Computed values

r2SCAN+D3(BJ)-ATM predicts that InGa2Al3As6 [P3m1] (on the lattice of InGa2Al3P6) has a calculated band gap E<sub>g</sub> of 1.19 eV.
HSE06 predicts that Sr2Ag3Al [Cm] has a calculated band gap E<sub>g</sub> of 0.00 eV.
DD-PBE0 predicts that NaNO2 [Imm2] has a calculated band gap E<sub>g</sub> of 7.15 eV. Experimentally, it has an optical gap of 3.14 eV (293.15 K, optical absorption edge).
HSEsol predicts that hexagonal TiPtGe [No. 187] has a calculated band gap E<sub>g</sub> of 0.00 eV.
N12 gives Cd2Hg3Te5 [R3m] (-2% biaxial strain in the (0001) plane) a calculated band gap E<sub>g</sub> of 0.00 eV.
GLLB-SC gives Sc3InN4 [I4/mmm] (at 1.5 GPa) a calculated band gap E<sub>g</sub> of 1.97 eV.
optB88-vdW gives Pb5SnS2Te4 [Pm] (-1.2% biaxial strain in the (100) plane) a calculated band gap E<sub>g</sub> of 0.46 eV.
SOGGA11-X gives CdAlGaSe3Te [P1] (-1.5% biaxial strain in the (100) plane) a calculated band gap E<sub>g</sub> of 4.20 eV.